When orthorhombic ordered K0.5Na0.5TaO3 [Amm2] (7.5 GPa) is calculated with GGA-PBEsol, the a is 7.848 Å, the lattice parameter b is 5.551 Å, the c is 5.551 Å, the mass density is 7.141 g/cc, the mean distance to the closest neighbouring atom is 2.118 Å and the shortest O nearest-neighbour distance is 1.946 Å.
We ran r²SCAN on In3Al2N2As3 [R3m] (-1.2% biaxial strain in the (0001) plane) and found that its a is 3.826 Å, its c is 48.04 Å, its mass density is 5.327 g/cc, its mean distance to the closest neighbouring atom is 2.248 Å, its shortest In nearest-neighbour distance is 2.158 Å and its d_max from In to its first coordination shell is 2.583 Å.
When Mg6Pd8SbAs [P2/m] (+0.5% biaxial strain in the (001) plane) is calculated with r²SCAN, the a is 7.807 Å, the lattice parameter b is 4.511 Å, the c is 7.769 Å, the mass density is 7.703 g/cc, the mean distance to the closest neighbouring atom is 2.710 Å and the shortest As nearest-neighbour distance is 2.677 Å.
We ran HSE06+D3 on cubic Xe [Im-3m] (1.5 GPa) and found that its a is 4.706 Å, its mass density is 4.184 g/cc, its mean distance to the closest neighbouring atom is 4.076 Å, its shortest Xe nearest-neighbour distance is 4.076 Å, its d_max from Xe to its first coordination shell is 4.076 Å and its relative volume change is -28.46 %. Experiment gives Xe (fcc, Fm-3m) at ambient pressure a density of 3.78 g/cm³.
When orthorhombic GeO4Pb2 [Pmc2_1] is calculated with r²SCAN, the a is 6.541 Å, the lattice parameter b is 8.605 Å, the c is 8.579 Å, the mass density is 7.579 g/cc and the mean distance to the closest neighbouring atom is 2.045 Å.
When hexagonal CCo2Sc [P6_222] (7.5 GPa) is calculated with r²SCAN, the a is 4.657 Å, the c is 6.957 Å, the mass density is 6.665 g/cc, the mean distance to the closest neighbouring atom is 2.031 Å, the shortest C nearest-neighbour distance is 1.841 Å and the d_max from C to its first coordination shell is 1.841 Å.
When paraelectric thiourea (CH4N2S) (uniaxial strain ∥ [001]: +1.2%) is calculated with HSE06+D3, the a is 7.413 Å, the lattice parameter b is 8.506 Å, the mass density is 1.445 g/cc, the mean distance to the closest neighbouring atom is 1.139 Å, the shortest S nearest-neighbour distance is 1.704 Å and the d_max from S to its first coordination shell is 1.704 Å. Experiment gives CH4N2S (Pnma) a = 7.657, b = 8.588, c = 5.485 Å (diffraction, on the paper's own axes).
We ran GGA-PBEsol on tetragonal Gd2MoO6 [I-42m] and found that its a is 4.101 Å, its c is 15.53 Å, its mass density is 6.439 g/cc, its mean distance to the closest neighbouring atom is 2.004 Å, its shortest Mo nearest-neighbour distance is 1.768 Å and its d_max from Mo to its first coordination shell is 1.768 Å.
We ran r²SCAN on Hf4C2AsSe [P-6m2] (-1.5% biaxial strain in the (0001) plane) and found that its a is 3.376 Å, its c is 12.52 Å, its mass density is 11.99 g/cc, its mean distance to the closest neighbouring atom is 2.402 Å, its shortest Se nearest-neighbour distance is 2.750 Å and its d_max from Se to its first coordination shell is 2.750 Å.
When monoclinic C10H4N2S2 [P2_1/c] is calculated with r2SCAN+D3(BJ), the a is 3.819 Å, the lattice parameter b is 9.754 Å, the c is 11.77 Å, the mass density is 1.639 g/cc, the mean distance to the closest neighbouring atom is 1.238 Å and the β (conventional cell) is 92.36 °. Measurements on C10H4N2S2 (P21/c) find a = 3.908, b = 9.883, c = 12.009 Å (single crystal, 293 K, single-crystal X-ray diffraction, on the paper's own axes).
We ran r²SCAN on orthorhombic CdCuSc3Si2Zn2 [Amm2] and found that its a is 4.076 Å, its lattice parameter b is 11.30 Å, its c is 6.652 Å, its mass density is 5.396 g/cc and its mean distance to the closest neighbouring atom is 2.604 Å.
We ran r²SCAN on tetragonal ordered In0.2Sc0.8N [I4/m] and found that its a is 7.187 Å, its c is 4.536 Å, its mass density is 5.169 g/cc, its mean distance to the closest neighbouring atom is 2.215 Å, its shortest In nearest-neighbour distance is 2.268 Å and its d_max from In to its first coordination shell is 2.344 Å.